{"formula": "trigonal selenium", "case": "ε_biax = -1.6% in the (10-10) plane", "xc": "vdW-DF-cx", "volume per atom [Å^3/atom]": 24.0, "measured": "unstrained Se (P3221): volume 27.10 Å³/atom (diffraction)"}
{"formula": "ScGaAl2N4", "sg": "Cm", "xc": "DFT (PBEsol)", "volume per atom [Å^3/atom]": 11.7}
{"formula": "SnZrO4", "sg": "#30", "case": "at the lattice parameters of TiSnO4", "xc": "DFT (PBE)", "electron effective mass [m0]": 0.57}
{"formula": "InBN2", "sg": "R3m", "xc": "GW (G0W0 from PBE)", "calculated Eg (direct) [eV]": 1.622}